- BaAu3Si [I4mm]: SevenNet-l3i5 (machine-learned potential) compression modulus 64 GPa
- rhombohedral boron subphosphide [No. 166], at 10 GPa: PBEsol orientationally averaged effective hole mass (harmonic average) 0.728 m_0
- beta′-molybdenum trioxide, +4.5% shear strain between [010] and [001]: r2SCAN shortest Mo nearest-neighbour distance 1.719 angstrom, longest Mo bond length in the first coordination shell 2.290 angstrom
- tetragonal Pb$_4$GeTe$_5$ [No. 139]: DSH calculated minimum direct energy gap 0.927 eV
- orthorhombic Mg$_3$TaN$_3$ [No. 63]: PET-OMat-S (machine-learned potential) volume 13 Å³/atom
- cubic ZrPt$_3$B [No. 221]: optB88-vdW (remark: without LO-TO splitting) top zone-centre optical mode 447 cm-1
- orthorhombic germanium telluride [No. 36]: SCAN+rVV10 calculated band gap 0.0 eV [experimental value: GeTe (distorted rock salt, R3m): band gap = 0.6 eV]
- tetragonal CsK$_3$Se$_2$ [No. 115]: PET-MAD-S 1.6 (machine-learned potential) ΔE$_f$ -1.3 eV atom⁻¹
- tetragonal CaLaRu$_2$Sn$_2$ [No. 99]: HSE06 ΔE$_f$ -0.6 eV atom⁻¹
- rhombohedral scandium(III) selenide [No. 166]: optPBE-vdW ΔE$_f$ -1.7 eV atom⁻¹
- triclinic InAu$_2$Bi [No. 1]: mBEEF calculated band gap 0.0 eV
- rhombohedral LiAgTa$_2$O$_6$ [No. 146]: PBEsol speed of sound (shear waves, polycrystal) 2.849 km/s, θ$_D$ from the mean sound velocity 420.1 K
- tetragonal HfNbRuZn [No. 139], +3.38% shear strain between [001] and [110]: BEEF-vdW calculated band gap 0.0 eV
- tetragonal YZrP$_2$ [No. 123]: PBEsol lowest optical phonon frequency at Γ (imaginary shown as negative) 123.4 cm-1, ρ$_{ph}$(300 K) in the ab plane 25.50 μΩ·cm, c-axis resistivity due to electron-phonon scattering at 300 K 16.58 μΩ·cm, electron-phonon mass enhancement parameter λ 0.430, average distance an electron travels between collisions at 300 K 7.038 nm
- ZrSc2Pt3Pd3In3 [Imm2]: rev-vdW-DF2 near-Fermi-level density of states (DOS, window half-width ≈ 0.4 eV) 0.528 states/eV per atom
- tetragonal RuPt$_2$Li [No. 123]: r2SCAN ΔE$_f$ -0.2 eV atom⁻¹